First-principles data

CaCu5-type Co5Y, Co-site Zn (Zn_{Co}) (6-fold site), x_Zn = 10% / GGA-PBEsol / unit-cell edge length a: 4.865 angstrom / unit-cell parameter c: 3.896 angstrom / avg. dopant–NN distance (6 neighbors): 2.431 angstrom / ΔV/V (per-atom volumes): 1.598 %
ZrHfGeSi3 [C2, no. 5] / GGA-PBE / average DOS within approximately ±0.4 eV of the Fermi level: 0.320 states/eV per atom
AgF2 [P2_1/c, no. 14], nanosheet, layer count 1 / PBE+D3(BJ) / E_vac − E_F: 7.1 eV
Pd2As [P31m, no. 157], neutral As-site vacancy (V_{As}) (site 2 of 2), cell size N_atoms = 27 / revTPSS / average DOS within approximately ±0.4 eV of the Fermi level: 0.423 states/eV per atom
Fe2SiP [Pmc2_1, no. 26], (010) surface, 11.8 Å thick / GGA-PBEsol (remark: doubtful) / surface energy: 3.5 J/m²
MoTaN2 [P-3m1, no. 164], (10-10) surface, 5.0 Å thick / PET-OMat-S (machine-learned potential) / surface energy: 1.7 J/m²
CuPt-ordered GaInAs2 [R3m, no. 160], (11-20) surface, 4.2 Å thick / GGA-PBE / computed bandgap energy: 1.5 eV [lab value: bulk Ga0.5In0.5As (alloy, F-43m): band gap = 0.75 eV]
Ni3S2 [R32, no. 155], (0001) surface, 9.3 Å thick / revPBE / E_vac − E_F: 5.1 eV
Nb4CN3 [Pm-3m, no. 221] / rVV10 / volume per atom: 11 Å3/atom
TiHf5N6 [P-3m1, no. 164], N-site C (C_{N}) (site 2 of 3), x_C = 16.7% / GGA-PBE / unit-cell edge length a: 3.196 angstrom / unit-cell parameter c: 15.58 angstrom / avg. dopant–NN distance (6 neighbors): 2.218 angstrom / ΔV/V (per-atom volumes): 1.229 %
δ-WC, W-site Hf (Hf_{W}), 1 out of 18 / GGA-PBEsol / unit-cell edge length a: 2.912 angstrom / unit-cell parameter c: 2.834 angstrom / avg. dopant–NN distance (6 neighbors): 2.265 angstrom / ΔV/V (per-atom volumes): 1.127 %
Ca3SnH2 [Cmcm], neutral Sn vacancy, 24-atom cell / GGA-PBEsol / mean radial shift ⟨Δr⟩ of the defect's first neighbours (negative if inward): 0.029 angstrom / maximum atomic displacement in the host lattice: 0.154 angstrom
RhLi4H4 [I4/m, no. 87], (001) surface, 8.0 Å thick / GGA-PBEsol / computed bandgap energy: 0.0 eV
CoFeVGe [F-43m, no. 216], vanadium-site Ta (Ta_{V}), 1 out of 8 / GGA-PBE / unit-cell edge length a: 5.773 angstrom / avg. dopant–NN distance (8 neighbors): 2.539 angstrom / ΔV/V (per-atom volumes): 1.429 %
Re2W2S4Te3Se [Pm, no. 6] / PBE+D3(BJ) (remark: doubtful: the cell and its end members may not have kept one structure) / enthalpy of mixing ΔH_mix from the Pm end members WReS2Se2 and WReS2Te2: -3.002 meV per atom
FeCo, (110)-cut slab, approx. thickness 10 Å, Hf instead of the outermost Fe / GGA-PBEsol / E_vac − E_F: 3.7 eV
Cs2HfS3 [P21/m] / HSE06@PBE / computed lowest direct bandgap: 2.535 eV
Al2Mg [Cmcm, no. 63] / EAM (force field) / volume per atom: 19 Å3/atom
ZrNCl [R-3m], sheet, 2 layers / r2SCAN+D3(BJ) / E_vac − E_VBM: 6.8 eV
Se7S [I4/mmm, no. 139] / GGA-PBE / density ρ: 5.510 g cm⁻³ / mean nearest-neighbour distance: 2.783 angstrom / unit-cell edge length a: 7.958 angstrom / unit-cell parameter c: 5.567 angstrom / mean bond length at the S site for 6-fold coordination: 2.798 angstrom / mean bond length at the Se site for 6-fold coordination: 2.804 angstrom
Nb3CN2 [P-6m2, no. 187], neutral N interstitial (N_{i}), relative to the pure elements, supercell of 24 atoms / GGA-PBEsol / E_form: 2.0 eV
ScInO3 [R-3], (0001) surface, 14.2 Å film / RPBE (remark: doubtful: it includes the strain energy of another functional's geometry) / surface energy: 1.1 J/m²
ε-TiO, (10-10) surface, 16.0 Å thick / GGA-PBE / mean nearest-neighbour distance: 2.023 angstrom / extent of the slab's atomic coordinates along the surface normal: 14.09 angstrom / shortest nearest-neighbor distance: 1.973 angstrom
In2O3, (0001)-cut slab, approx. thickness 10 Å, Y instead of the outermost In / RPBE / electron affinity: 1.7 eV
chalcopyrite GaCuSe2 / r²SCAN / unit-cell edge length a: 5.610 angstrom / unit-cell parameter c: 11.10 angstrom [lab value: a = 5.614, c = 11.03 Å (chalcopyrite, 298 K)]
Al2Cu, (100) film, about 9 Å thick, with Co for the outermost Al / r²SCAN / average DOS within approximately ±0.2 eV of the Fermi level: 0.375 states/eV per atom / largest on-site spin moment: 1.280 Bohr magnetons
Ga2TeSe [P6_3mc, no. 186], nanosheet, 4-layer-thick film / revTPSS (remark: doubtful) / electron affinity: 3.8 eV
WSSe [P-3m1], sheet, 2 layers / LDA (VWN) / computed bandgap energy: 1.0 eV [lab value: WSSe (P3m1): optical gap = 1.89 eV (film, 1 layer, 4 K, reflectance contrast and photoluminescence)]
NiBr2 [R-3m, no. 166], nanosheet, layer count 1 / PBE+D3(BJ) / computed bandgap energy: 0.8 eV [lab value: NiBr2 (R-3m): band gap = 3.4 eV (film, 1 layer, 6 K, constant-current STS)]
SnZnN2 [P-6m2, no. 187] / GGA-PBE / unit-cell edge length a: 3.675 angstrom / unit-cell parameter c: 4.543 angstrom
AlGaMn2 [Pmmm, no. 47], (110) surface, 10.9 Å thick / PW91 (remark: doubtful) / N(E_F): 0.641 states/eV per atom / spin polarisation near the Fermi level: -38.49 %
CuIn2 [Fm-3m, no. 225], neutral In-site vacancy (V_{In}), Cu-rich limit, 24-atom supercell / SevenNet-0 (machine-learned potential) / E_form: 1.0 eV